Computed values

compound & space group & case & theory & remark & result & lab value \\
\hline
orthorhombic CrRh3Pb3Sn2 & Fmmm & - & PBE & - & average volume per atom 21 A^3/atom & - \\
tetragonal Mn3PtN & P-4m2 & -1.2% isotropic strain within the (001) plane & PBEsol & - & DOS within ~0.4 eV of EF 0.842 states/eV per atom; largest atomic spin magnetic moment 2.699 Bohr magnetons; E_strained − E_unstrained 3.798 meV/atom; average in-plane stress (tensile positive) -4.554 GPa & - \\
hcp Co & P63/mmc & +1% biaxial strain in the (0001) plane & PBE & doubtful & average Fermi velocity 3.460 10⁵ m/s & - \\
Ti2MoN3 & P-3m1 & at 5 GPa & optB86b-vdW & - & DOS within ~0.2 eV of EF 0.499 states/eV per atom & - \\
orthorhombic Al4P3As & Amm2 & - & PBE+D3(BJ) & - & harmonic average of the effective mass of holes over crystal directions 0.313 mₑ; arithmetic mean of the Voigt and Reuss shear moduli 46.75 GPa; isotropic Young's modulus in the Voigt–Reuss–Hill (VRH) scheme 118.3 GPa; ν (Hill average) 0.265; Vickers hardness (empirical model) 7.059 GPa & - \\
monoclinic Ge3S2Se2Te2 & C2/m & - & rev-vdW-DF2 & - & DOS within ~0.2 eV of EF 0.445 states/eV per atom & - \\
trigonal Ga2AlAs2Sb & P3m1 & uniaxially strained by +1% along [11-20] & PET-OMat-S (machine-learned potential) & - & E_strained − E_unstrained 0.620 meV/atom; uniaxial stress (+ tensile, − compressive) 0.805 GPa & - \\
Y3ScO6 & R3 & - & MACE-MPA-0 (machine-learned potential) & - & formation energy from the elements -3.7 eV per atom & - \\
InGaSSe & - & two-dimensional structure, biaxially strained in plane by +1% & PBE & doubtful & ionization potential 6.1 eV & - \\
B2 NbRu & - & - & rVV10 & without LO-TO splitting & highest phonon wavenumber at q = 0 (without LO–TO splitting) 136 cm⁻¹ & - \\
tetragonal InNaO & P4/mmm & - & SevenNet-0 (machine-learned potential) & without LO-TO splitting & highest phonon wavenumber at q = 0 (without LO–TO splitting) 237 cm⁻¹ & - \\
trigonal SnGe5Si2 & P3m1 & - & r²SCAN+D3(BJ) & - & average volume per atom 23 A^3/atom & - \\
Ti2CGe MAX phase & P6_3/mmc & - & LDA & - & DOS within ~0.2 eV of EF 0.414 states/eV per atom & - \\
orthorhombic vanadium(IV) oxide & Pmc2_1 & +1.5% isotropic strain within the (001) plane & PBE & not the ground state & magnetic moment per atom 0.0 μB/atom & - \\
cubic CoCuAl & F-43m & - & LDA & - & DOS within ~0.2 eV of EF 0.795 states/eV per atom; average Fermi velocity 3.171 10⁵ m/s & - \\
L12 PtNi3 & - & keeping the PtCu3 lattice & EAM (force field) & - & bulk modulus 178 GPa & - \\
orthorhombic selenium(I) bromide & Aea2 & at p = 4 GPa & rev-vdW-DF2 & - & longest Br bond length in the first coordination shell 2.550 Å; ΔV/V0 -15.25 % & - \\
WV2MoO10 & - & sheet, +0.5% biaxial strain in its plane & PBE & - & ionization potential 5.6 eV & - \\
stannite CZGeSe & I-42m & - & PBEsol+D3(BJ) & - & calculated bandgap energy 0.0 eV & Cu2ZnGeSe4 (phase not stated): band gap 1.6 eV (direct) \\
orthorhombic Mn2Zn2N & Cmmm & - & MACE-MPA-0 (machine-learned potential) & not the ground state & softest optical mode frequency at q = 0 (negative if unstable) 85.33 cm⁻¹ & - \\
matlockite (PbFCl) & P4/nmm & - & PBE & - & CBM effective mass 0.44 mₑ & - \\
monoclinic silver chromium disulfide & C2/m & - & PBE & - & largest atomic spin magnetic moment 2.920 Bohr magnetons & AgCrS2 (R3m): ordered moment 2.66 μB (for Cr, 1.5 K, neutron powder diffraction) \\
monoclinic Ga4PSb3 & Cm & - & PBE & doubtful: it includes the strain energy of another functional's geometry & formation energy from the elements -0.2 eV per atom & - \\
trigonal Mn2HgSeTe2 & P3m1 & - & PBEsol & not the ground state & average volume per atom 30 A^3/atom & - \\